{"formula": "Ag1 Co2 Ta1", "sg": "P4/mmm", "case": "same cell size and shape as TaRuCo2", "xc": "DFT-LDA", "calculated electronic band gap [eV]": 0.0}
{"formula": "zinc-blende ZnSe", "sg": "F-43m", "case": "-1% uniaxial strain along [001]", "xc": "HSE06@PBE", "calculated electronic band gap [eV]": 2.3, "observed": "unstrained ZnSe (zincblende, F-43m): band gap 2.67 eV"}
{"formula": "CsAuBr3", "sg": "I4/mmm", "case": "on the lattice of CsAuI3", "xc": "HSE06@PBE", "calculated electronic band gap [eV]": 1.8, "observed": "unstrained CsAuBr3 (I4/mmm): band gap 1.6 eV (optical measurement)"}
{"formula": "hcp Tl", "case": "pressurized to 2 GPa", "xc": "r²SCAN", "calculated electronic band gap [eV]": 0.0, "observed": "Tl (P63/mmc) at ambient pressure: band gap 0 eV (a metal, no gap)"}
{"formula": "K1 O2 Tl1", "sg": "R-3m", "xc": "DFT-LDA", "calculated electronic band gap [eV]": 1.0}
{"formula": "B1 N1", "sg": "P-6m2", "case": "under biaxial strain of -3% in the (0001) plane", "xc": "rev-vdW-DF2", "calculated electronic band gap [eV]": 4.4, "observed": "unstrained B1 N1 (P-6m2): optical gap 6.04 eV (deep-UV cryogenic micro-photoluminescence of the exciton)"}
{"formula": "rock-salt SrSe", "case": "-1.6% [110] uniaxial strain", "xc": "r²SCAN+D3(BJ)", "calculated electronic band gap [eV]": 2.6, "observed": "unstrained SrSe (NaCl structure, Fm-3m): band gap 3.81 eV (2 K, indirect, X-Gamma)"}
{"formula": "cubic spinel ZnIn2S4", "case": "same cell size and shape as CdIn2S4", "xc": "MS2", "calculated electronic band gap [eV]": 1.4, "observed": "unstrained ZnIn2S4 (spinel, Fd-3m): band gap 2.4 eV (80 K, photoluminescence and resonant Raman)"}
{"formula": "ZrSc2B6", "sg": "R-3m", "xc": "DFT-LDA", "calculated electronic band gap [eV]": 0.0}
{"formula": "Al1 Ga1 O3", "sg": "R3m", "case": "under biaxial strain of +1% in the (0001) plane, other dimensions fixed", "xc": "DFT-LDA", "remark": "doubtful: it relaxed to a cell whose proportions differ from the given one's by over 8%", "calculated electronic band gap [eV]": 2.7, "observed": "Al1 Ga1 O3 (alloy, R-3c): band gap 6.45 eV (film, XPS energy-loss onset)"}
{"formula": "1T-SnS2", "case": "uniaxial [1-100] strain of -2.25%, laterally clamped", "xc": "PBE+D3(BJ)", "calculated electronic band gap [eV]": 1.1, "observed": "unstrained SnS2 (2H, P-3m1): band gap 2.2 eV (indirect)"}
{"formula": "Ga3AlP4", "sg": "P-4m2", "case": "on the lattice of Ga3AlAs4", "xc": "HSE06@PBE", "calculated electronic band gap [eV]": 1.9}
{"formula": "rock-salt ZnO", "sg": "Fm-3m", "xc": "HSE06@PBE", "calculated electronic band gap [eV]": 2.7, "observed": "ZnO (hexagonal): band gap 3.3 eV (4 K, direct)"}
{"formula": "ordered Sc0.5In0.5N", "sg": "P-4m2", "case": "+2.4% [001] uniaxial strain", "xc": "GW (G₀W₀@PBEsol)", "calculated electronic band gap [eV]": 2.1}
{"formula": "marcasite-type RuP2", "sg": "Pnnm", "xc": "GW (G₀W₀@LDA)", "remark": "doubtful: the step to a band edge, which was taken from another method's bands, may not hold here", "calculated electronic band gap [eV]": 0.6, "observed": "band gap 1.0 eV (powder, 300 K, handbook value)"}
{"formula": "ordered Sc0.5Al0.5N", "sg": "C2/m", "xc": "HSE", "calculated electronic band gap [eV]": 2.7}
{"formula": "rutile GeO2", "sg": "P4_2/mnm", "case": "under biaxial strain of +1% in the (001) plane", "xc": "PBE+D3(BJ)", "calculated electronic band gap [eV]": 1.0, "observed": "unstrained GeO2 (rutile, P42/mnm): band gap 4.68 eV (10 K, optical absorption)"}
{"formula": "ordered Mg0.5Zn0.5O", "sg": "P4/mmm", "case": "under biaxial strain of +0.8% in the (110) plane", "xc": "GGA-PBEsol", "calculated electronic band gap [eV]": 1.5, "observed": "Mg0.5Zn0.5O (alloy, P63mc): band gap 4.5 eV (film)"}
{"formula": "cubic SrF2", "sg": "Fm-3m", "xc": "GGA-PBEsol", "calculated electronic band gap [eV]": 6.9}
{"formula": "zircon-type LuPO4", "case": "pressurized to 12 GPa", "xc": "PBE+D3", "calculated electronic band gap [eV]": 6.6, "observed": "LuPO4 (I41/amd) at ambient pressure: band gap 8.3 eV"}
{"formula": "wurtzite BeTe", "xc": "revPBE+D3(BJ)", "calculated electronic band gap [eV]": 2.1, "observed": "BeTe (zincblende, F-43m): band gap 2.7 eV"}
{"formula": "hexagonal Y2O2S", "xc": "GGA-PBEsol", "calculated electronic band gap [eV]": 2.9, "observed": "band gap 4.7 eV"}
{"formula": "half-Heusler LuPtSb", "sg": "F-43m", "xc": "HSE", "calculated electronic band gap [eV]": 0.6}
{"formula": "Al1 N1", "case": "-0.75% [11-20] uniaxial strain", "xc": "TPSS", "calculated electronic band gap [eV]": 4.2, "observed": "unstrained Al1 N1 (wurtzite, P63mc): band gap 6.2 eV (298 K)"}
{"formula": "Ca1 Sb2 Zn2", "sg": "P-3m1", "case": "pressurized to 0.5 GPa", "xc": "GGA-PBEsol", "calculated electronic band gap [eV]": 0.0, "observed": "Ca1 Sb2 Zn2 (P-3m1) at ambient pressure: band gap 0.26 eV (polycrystal, thermal gap from the Seebeck maximum)"}
{"formula": "cubic perovskite CsCdBr3", "sg": "Pm-3m", "xc": "HSE06@PBE", "calculated electronic band gap [eV]": 1.9, "observed": "CsCdBr3 (P63/mmc): optical gap 4.1 eV (experimental value quoted from earlier work)"}
{"formula": "antifluorite K2S", "case": "pressurized to 6 GPa", "xc": "HSE06@PBE", "calculated electronic band gap [eV]": 3.9}
{"formula": "alpha-Li2O", "xc": "GW (G₀W₀@PBE)", "calculated electronic band gap [eV]": 7.3, "observed": "optical gap 6.6 eV (optical absorption)"}
{"formula": "rock-salt NaCl", "sg": "Fm-3m", "case": "at 4 GPa", "xc": "revPBE", "calculated electronic band gap [eV]": 6.0, "observed": "NaCl (Fm-3m) at ambient pressure: band gap 8.97 eV"}
{"formula": "Al2 Cu3 Ga1 O6", "sg": "C2/m", "xc": "GGA-PBEsol", "calculated electronic band gap [eV]": 1.6}
{"formula": "B1 Ga1 P1 Sb1", "sg": "P3m1", "case": "under biaxial strain of +4.5% in the (0001) plane, other dimensions fixed", "xc": "GGA-PBEsol", "calculated electronic band gap [eV]": 0.3}
{"formula": "Al1 Ni1", "sg": "R-3m", "xc": "DFT-LDA", "calculated electronic band gap [eV]": 0.0, "observed": "Al1 Ni1 (CsCl structure, Pm-3m): band gap 0 eV (metallic, no gap)"}